Ti$_{2}$N [P$\bar{3}$1m] by r2SCAN → shear elastic modulus 104 GPa, Young's modulus (Y) 267 GPa, transverse contraction ratio 0.29, calculated density 4.99 g/cc, hydrostatic bulk modulus 212 GPa, universal anisotropy factor A$_{U}$ 0.22 [measured: Ti2N (P42/mnm): density 4.913 g/cm³ (X-ray density)]
MoTl$_{2}$CsBr$_{8}$ [P2/m] by r2SCAN+U+rVV10 → shortest Mo–Br bond length 2.59 Å, shortest Tl–Br bond length 3.00 Å, shortest Cs–Br bond length 3.50 Å
Bi3GaO6 [Cmc21] by r2SCAN shifted to the HSE06 gap+SOC → refractive index along the a axis at 589 nm 2.57, b-axis refractive index at 589 nm 2.50, refractive index for 589 nm light polarised parallel to the c-axis 2.53
NbFeCoIr [Pmmm] by r2SCAN → niobium 4d density of states at the Fermi energy per eV per niobium atom 0.32, iron 3d density of states at the Fermi energy per eV per iron atom 0.78, cobalt 3d density of states at the Fermi energy per eV per cobalt atom 0.90, iridium 5d density of states at the Fermi energy per eV per iridium atom 0.32
Bi$_{2}$Ba$_{3}$O$_{6}$ [I4/mmm] by GW (G₀W₀@r2SCAN) → theoretical minimum direct band gap 2.08 eV, quasiparticle renormalization factor Z at the VBM 0.77, Z$_{CBM}$ 0.80, theoretical E$_{g}$ (with SOC) 1.42 eV, theoretical minimum direct band gap with spin-orbit coupling 1.74 eV
Al$_{3}$AuPd$_{2}$Hf$_{3}$ [P$\bar{6}$2m] by r2SCAN → ρλ along the worst axis 46.4 ×10⁻¹⁶ Ω m²
Zn$_{2}$La [P$\bar{6}$2m] by r2SCAN → ΔE$_{f}$ -0.34 eV per atom [measured: Zn2La (Imma): formation enthalpy -101 kJ/mol, or -0.349 eV per atom (give or take 0.061, at 298 K, by solution calorimetry in tin)]
Au$_{4}$Mg$_{2}$Sr$_{3}$ [C2/m] by r2SCAN → atomic volume 26.3 Å³/atom
Nb$_{6}$TaHf [Amm2] by r2SCAN → atomic volume 18.5 Å³/atom
CuCoLa$_{2}$ [Amm2] by r2SCAN → lanthanum 5d density of states at the Fermi energy per eV per lanthanum atom 0.82, lanthanum 4f density of states at the Fermi energy per eV per lanthanum atom 0.081, cobalt 3d density of states at the Fermi energy per eV per cobalt atom 0.39, copper 3d density of states at the Fermi energy per eV per copper atom 0.050
OsSbS [P2$_{1}$/c] by r2SCAN → number of 3p electrons per sulfur atom in filled states 4.3, VBM-referenced center of mass of the occupied S 3p partial DOS -5.01 eV
Sc2Ni [Pnma] by r2SCAN → reflectivity for light of wavelength 450 nm 45 %, reflectivity for light of wavelength 550 nm 49 %, reflectivity for light of wavelength 633 nm 51 %, reflectivity for light of wavelength 650 nm 51 %
RhRuScSb [F$\bar{4}$3m] by r2SCAN → Fermi-level density of states 0.39 per eV per atom
FeScSi$_{2}$ [Pbam] by r2SCAN → ⟨q$_{Bader}$⟩(Sc) 1.49 e, ⟨q$_{Bader}$⟩(Fe) -0.29 e, ⟨q$_{Bader}$⟩(Si) -0.60 e
Au$_{4}$Am [I4/mmm] by r2SCAN → americium 6d density of states at the Fermi energy per eV per americium atom 0.53, americium 5f density of states at the Fermi energy per eV per americium atom 0.95, gold 5d density of states at the Fermi energy per eV per gold atom 0.079
Y6Sc2Zn [P42/mnm] by r2SCAN → shortest Y–Zn bond length 3.12 Å, shortest Y–Sc bond length 3.25 Å
Na2BiInI6 [R3] by r2SCAN+rVV10 → ⟨q$_{Bader}$⟩(Na) 0.87 e, ⟨q$_{Bader}$⟩(Bi) 1.20 e, ⟨q$_{Bader}$⟩(In) 0.66 e, ⟨q$_{Bader}$⟩(I) -0.60 e
Bi$_{2}$Ba$_{6}$NSe [P2$_{1}$/c] by r2SCAN+rVV10 → net magnetic moment μ 0.09 μ_B/atom
AuRh$_{5}$Zr$_{6}$ [Immm] by r2SCAN → ρλ along the worst axis 12.9 ×10⁻¹⁶ Ω m²
Ir$_{4}$Y$_{3}$Ge$_{13}$ [Pm$\bar{3}$n] by r2SCAN → Y-site V$_{zz}$ 7.12 ×10²¹ V/m², yttrium electric field gradient (EFG) asymmetry parameter 0.00
KNiUS4 [P21/m] by r2SCAN → atomic volume 22.8 Å³/atom
TiAcRbO$_{4}$ [P2$_{1}$/m] by r2SCAN → electron density-of-states effective mass 0.71 m_0, N$_{C}$ (300 K) 1.5e+19 cm^-3, energy difference between the first and second conduction bands 0.92 eV, m$_{h}$* 7.4 m_0, m*$_{DOS}$,h 12 m_0, effective valence band density of states (300 K) 1.1e+21 cm^-3
Heusler MnPd$_{2}$Sb [Fm$\bar{3}$m] by r2SCAN → DOS(E$_{F}$) (with SOC) 0.33 per eV per atom
Zn$_{4}$CuFe [Cmmm] by r2SCAN → ε$_{2}$ at 0.5 eV excluding the intraband (Drude) term 41, ε$_{2}$ at 0.75 eV excluding the intraband (Drude) term 20, ε$_{2}$ at 1 eV excluding the intraband (Drude) term 18, ε$_{2}$ at 1.25 eV excluding the intraband (Drude) term 16, ε$_{2}$ at 1.5 eV excluding the intraband (Drude) term 14, ε$_{2}$ at 2 eV excluding the intraband (Drude) term 22